Al2O3 (alumina) (space group R-3)
functional: PBEsol
lowest ω_opt(Γ) (< 0 if imaginary): 277.3 cm^-1
mean clamped-ion dielectric constant: 3.161
measured: Al2O3 (phase not stated): electronic permittivity 3.1 (square of refractive index)

Mo2SeTe3 (space group P3m1)
functional: PBEsol
calculated direct band gap: 0.839 eV

Sr3Ti2ZrO9 (space group P4/mmm)
functional: PBE
cell volume per atom: 13.0 A^3/atom

stishovite (silica) (space group P42/mnm), at a pressure of 9 GPa
functional: PBE
cell volume per atom: 7.8 A^3/atom
measured: SiO2 (P42/mnm) at ambient pressure: volume 7.75 Å³/atom (diffraction)

ordered Mg0.5Zn0.5O (space group C2/m), +3% (001) biaxial strain, out-of-plane dimension fixed
functional: PBEsol
electron effective mass m*: 0.24 m_0

CaTiO3 (calcium titanate) (space group Pm-3m)
functional: PBE+SOC
calculated direct band gap: 2.249 eV
measured: CaTiO3 (orthorhombic perovskite, Pnma): smallest direct gap 3.5 eV (Gamma-Gamma, approximate)

wurtzite cadmium selenide (space group P63mc)
functional: PET-OMAD-S+D3(BJ) (machine-learned potential)
cell volume per atom: 27.3 A^3/atom
measured: volume 28.05 Å³/atom (diffraction)

ZrGeSi2O8 (space group C2/m), at a pressure of 6 GPa
functional: PBEsol
electron effective mass m*: 0.92 m_0

HfTaTi2Si4 (space group Pmmm)
functional: r²SCAN
remark: doubtful: it includes the strain energy of another functional's geometry
ΔEf: -0.41 eV per atom

ordered Ta0.5Nb0.5P (space group Imm2), +3% strain applied along the [010] axis
functional: MACE-MPA-0+D3(BJ) (machine-learned potential)
strain energy: 13.31 meV/atom
uniaxial stress σ (positive in tension): 9.239 GPa

tetragonal potassium hexachlorostannate, +3% [001] uniaxial strain, lateral dimensions fixed
functional: r²SCAN
remark: doubtful
directionally averaged hole effective mass (harmonic mean): 2.505 m_0

tantalum niobium tungsten oxide (Ta2NbWO8) (space group Imm2), under biaxial strain of +1.6% in the (001) plane
functional: PBEsol
strain component in the direction normal to (001): -1.604 %

WO3 (space group Pm-3m)
functional: MACE-MPA-0 (machine-learned potential)
Voigt–Reuss–Hill shear modulus: 112.7 GPa
Young's modulus (Voigt–Reuss–Hill average): 286.3 GPa
relative energy vs. the P6/mmm polymorph: -2.67 meV/atom
Poisson's ratio (Voigt–Reuss–Hill average): 0.271
longitudinal sound velocity vl (polycrystalline): 7.320 km s⁻¹
isotropic aggregate VS: 4.104 km s⁻¹

Pd-Ni-Au-Sn compound PdNiAu2Sn4 (space group P-3m1), +2.4% (0001) biaxial strain, out-of-plane dimension fixed
functional: MACE-MPA-0 (machine-learned potential)
strain energy: 13.28 meV/atom
direction-averaged in-plane stress σip (positive for tension): 3.908 GPa

3R-tungsten disulfide, -2.25% (0001) biaxial strain, out-of-plane dimension fixed
functional: r2SCAN+D3(BJ)
static dielectric constant κ: 10.7

W-Ni compound WNi (space group R-3m)
functional: EAM (force field)
remark: without LO-TO splitting
maximum zone-center phonon frequency (no LO-TO splitting): 243 cm^-1